DFT-r2SCAN run on Ni4BeAs in P-6 finished: magnetization M = 0.0 μB per atom
r2SCAN+rVV10 run on Bi3In2Na2K in Cmcm finished: magnetization M = 0.0 μB per atom
DFT-PBE run on RuPuY2 in P4/mmm finished: average volume per atom = 26 Å3/atom
DFT-PBE run on CoMo5B4 in P4/m finished: average volume per atom = 11 Å3/atom
DFT-r2SCAN run on FeAgCs2F6 in Fm-3m finished: magnetization M = 0.0 μB per atom
DFT-r2SCAN run on TiIr in P4/mmm finished: average volume per atom = 15 Å3/atom; vs experiment: volume = 15.21 Å³/atom (diffraction)
r2SCAN+U run on Cs5Fe2N3F10 in C2/m finished: theoretical Eg (direct) = 3.36 eV
DFT-r2SCAN run on AlRhGd in Pnma finished: average volume per atom = 19 Å3/atom